Calculated properties

Compound  Space group  System  measured  Method  Remark  Average volume per atom [Å³ per atom]
HfTiVN3  P3m1  -0.8% biaxial strain in the (11-20) plane  -  GGA-PBE  doubtful  10
anatase hafnium dioxide  I41/amd  -  HfO2 (P21/c): volume = 11.53 Å³/atom (diffraction)  SevenNet-0+D3(BJ) (machine-learned potential)  -  14
zinc metagermanate ilmenite  -  -  -  PBE+U  -  10
2H-tungsten(IV) selenide  -  -2% (0001) biaxial strain  unstrained WSe2 (P63/mmc): volume = 20.26 Å³/atom (diffraction)  GFN1-xTB (tight binding)  -  18
Ge2SiN4  Cc  -  -  GGA-PBEsol  -  11
CuAlF4  Cmmm  at 1 GPa  -  CHGNet 0.3.0 (machine-learned potential)  -  12
MnTe2  Pa-3  -  volume = 27.89 Å³/atom (diffraction)  rev-vdW-DF2  -  24
HfTi2NbSi4  Pmmm  -  -  r²SCAN  -  16